Simulation summary

Crystal; Space group; Case; Method; Result; expt.
Ca3Mn2O7; Cmcm; -3.6% biaxial strain in the (001) plane, other dimensions held; PBEsol; theoretical band gap 0.19 eV; unstrained Ca3Mn2O7 (Cmc21): band gap = 1.29 eV (polycrystal, 295 K, diffuse reflectance)
Fe3Li3NbO8; #166; +0.75% uniaxial strain parallel to [0001]; PBE; magnetic moment 0.93 μB per atom; -
γ-NOTa; -; -1.6% biaxial strain parallel to (001); r2SCAN; theoretical smallest direct gap 2.865 eV; unstrained NOTa (C2/m): smallest direct gap = 2.59 eV (powder, optical)
LiCdCoF6; P-31c; spins alternating (0001) planes; PBEsol; "largest spin moment on one atom 3.044 μB; energy relative to the ferromagnetic start -2.41 meV per Co atom"; -
GeSSeSn; #6; -; HSE06@PBE; theoretical smallest direct gap 1.409 eV; -
4H-SZn; #186; -0.75% biaxial strain parallel to (0001); PET-OMat-S (machine-learned potential); "energy relative to the unstrained cell 1.074 meV/atom; mean in-plane stress, positive in tension -1.142 GPa"; -
As2Ga3P; #8; +2.4% strain along the [001] axis, no transverse cell relaxation; GLLB-SC; theoretical band gap 0.86 eV; -
InGaS3; I4/mcm; -; PBEsol; volume 19.7 Å³ per atom; -